DFT results

crystal; symmetry; case; experiment; method; remark; result
FeB-type LaSi; -; at 1 gigapascals; LaSi (Pnma) at ambient pressure: volume = 25.16 Å³/atom (diffraction); DFT-PBEsol; -; mean atomic volume 24 Å^3/atom
wurtzite MgTe; P63mc; -; -; DFT-r2SCAN; without LO-TO splitting; ω_max(Γ) 266 1/cm
ordered Ta0.5Nb0.5Te4; P422; -; -; MACE-MPA-0 (machine-learned potential); -; elastic stiffness coefficient c44 22.91 GPa
GeSn3O8; C2/m; -; -; HSE06@PBE; -; calculated Eg (direct) 2.704 eV
ordered Zn0.5Cd0.25Hg0.25Te; P-42m; -; -; DFT-PBE; -; ΔHf -0.4 eV atom⁻¹
ordered PdNiGe0.75Si1.25; Pm; -; -; DFT-PBEsol; -; ΔHf -0.5 eV atom⁻¹
NiAuSn8; C222; -; -; DFT-PBEsol; -; DOS within ~0.2 eV of EF 0.390 states/eV per atom
Y2In3BN6; Pmm2; at 4 gigapascals; -; PET-OMAD-S (machine-learned potential); -; mean atomic volume 12 Å^3/atom
α-Li3N; -; -; -; GW (G0W0@PBE); -; calculated Eg (direct) 2.004 eV
CaMnPb2; I4/mmm; fixed SrMnPb2 cell; -; DFT-PBE; -; total magnetic moment per atom 1.0 μB/atom
SrFeCO2; P4/mmm; ferromagnetic (001) planes stacked antiferromagnetically; -; DFT-PBE; -; "a 4.039 Å; c-axis lattice parameter 3.625 Å; crystallographic density Dx 5.263 g cm⁻³; ⟨dNN⟩ 2.076 Å"
Si3C; P3m1; at 1.5 gigapascals; -; GFN1-xTB (tight binding); -; mean atomic volume 16 Å^3/atom